orthorhombic MgSiN₂ in Pna2₁ / HSE06@PBE / theoretical Eg^dir 5.781 eV; vs lab value: MgSiN2 (Pna21): smallest direct gap 6.35 eV (film, optical transmittance)
tetragonal CdBaSbF(100) surface in P4/nmm, film thickness 7.0 Å / GGA-PBE / theoretical Eg^dir 0.504 eV
hexagonal GeC in P-6m2 / AM05 / theoretical Eg^dir 1.535 eV
GaAl3N4 in P3m1 / PBE0@PBE / theoretical Eg^dir 5.347 eV; vs lab value: Al0.75Ga0.25N (alloy, wurtzite, P63mc): band gap 5.25 eV (film, 300 K, deep-UV photoluminescence)
SnSSe in C2/m, sheet, 2 layers / r²SCAN / theoretical Eg^dir 1.161 eV
monoclinic Zn₃MgS₃Se(010) surface in Cm, film thickness 3.9 Å / TPSS / theoretical Eg^dir 3.389 eV
AlAs, (10-10) surface slab, approximately 14 Å thick / LAK / theoretical Eg^dir 2.318 eV
orthorhombic BiLiCl₂Br₂ in Cmmm, free-standing 2D crystal, 2-layer-thick film / r²SCAN+rVV10 / theoretical Eg^dir 3.502 eV
tetragonal ZnMgF₄ in P-42₁m / GGA-PBEsol / theoretical Eg^dir 5.294 eV
hexagonal GaS, free-standing 2D crystal, 4-layer-thick film / PBE0@PBE / theoretical Eg^dir 3.429 eV; vs lab value: bulk GaS (P63/mmc): smallest direct gap 2.8 eV (298 K, approximate one-photon absorption edge)
rhombohedral YNa₃Cl₆ in R-3 / HSE06@PBE / theoretical Eg^dir 7.004 eV
In₂NP, (100) surface slab, thickness t ≈ 8 Å (ordered-cell indices), Sb substitution at the outermost P sites / PBE+D3(BJ) / theoretical Eg^dir 1.009 eV